chalcopyrite CuBS$_2$, +1% biaxial strain in the (110) plane by r2SCAN meta-GGA -> static dielectric constant 9.2
tetragonal SrHfO$_3$ (I4/mcm, no. 140) by DFT (PBEsol) (remark: doubtful: two programs disagree under PBEsol) -> static dielectric constant 39.5; vs lab value: SrHfO3 (orthorhombic perovskite, Pnma): static permittivity 26.2 (300 K, parallel-plate capacitance)
Sr$_5$CaGeO$_8$ (Immm, no. 71) by DFT (PBEsol) -> static dielectric constant 16.4
argyrodite Li$_6$PO$_5$Cl by r2SCAN meta-GGA -> static dielectric constant 25.6
CsHO (Cmc2$_1$, no. 36), +3% biaxial strain in the (001) plane, other dimensions held by r2SCAN meta-GGA -> static dielectric constant 14.0
LiVF$_6$ (C2/m, no. 12), -2.4% uniaxial strain along [001] by DFT (PBEsol) -> static dielectric constant 8.0
HgHfCl6 (R-3), +3% uniaxial strain along [0001] by r²SCAN+D3(BJ)-ATM -> static dielectric constant 19.9
Cs3PS3 (R3m), +1.5% uniaxial strain along [1-100], other dimensions held by r2SCAN meta-GGA -> static dielectric constant 9.1
CdS (P4$_2$/mnm, no. 136), -2.4% uniaxial strain along [110] by r2SCAN meta-GGA -> static dielectric constant 8.5; vs lab value: unstrained CdS (P63mc): static permittivity 9.5 (298 K)
Mg4TeSe3 (Pm-3m) by DFT (PBEsol) (remark: doubtful) -> static dielectric constant 25.2
BeCdHgTe$_3$ (Cm, no. 8) by DFT (PBEsol) (remark: doubtful) -> static dielectric constant 14.3
davemaoite (CaSiO$_3$) (Pm$\bar{3}$m, no. 221) by DFT-LDA -> static dielectric constant 19.9; vs lab value: CaSiO3 (wollastonite, P-1): static permittivity 6.17 (293 K)
Li$_2$SiTe$_3$ (Cc, no. 9) by r2SCAN meta-GGA -> static dielectric constant 8.2
NaBeAs (P6$_3$/mmc, no. 194) by DFT (PBEsol) -> static dielectric constant 12.4
LiScSn$_2$O$_6$ (R3, no. 146) by DFT (PBEsol) -> static dielectric constant 14.6
wurtzite-stannite MgCu$_2$SiSe$_4$, +1.2% uniaxial strain along [010] by r2SCAN meta-GGA -> static dielectric constant 9.0
BeZn5S6 (P3m1) by DFT (PBEsol) -> static dielectric constant 8.6
BaMgBiF (P4/nmm), -1% biaxial strain in the (001) plane by DFT (PBEsol) (remark: doubtful) -> static dielectric constant 16.8
pyrite-type SiO$_2$, at 3 GPa by r2SCAN meta-GGA -> static dielectric constant 14.0; vs lab value: SiO2 (amorphous, fused quartz) at ambient pressure: static permittivity 3.9 (at 1 MHz)
Mg2Zn3O5 (Cm) by DFT (PBEsol) -> static dielectric constant 8.1
Al$_8$P$_3$As$_4$Sb (Pm, no. 6) by DFT (PBEsol) (remark: doubtful) -> static dielectric constant 11.5
Sr$_2$Sc$_2$O$_5$ (C2/m, no. 12) by DFT (PBEsol) -> static dielectric constant 14.3
RbCa2Cl5 (Immm), at 4.5 GPa by r²SCAN+D3(BJ) -> static dielectric constant 6.1
Ca2AgO6I (R3), +4.5% uniaxial strain along [1-100] by r2SCAN meta-GGA (remark: doubtful: this method may have relaxed the cell to another structure than the given one) -> static dielectric constant 12.9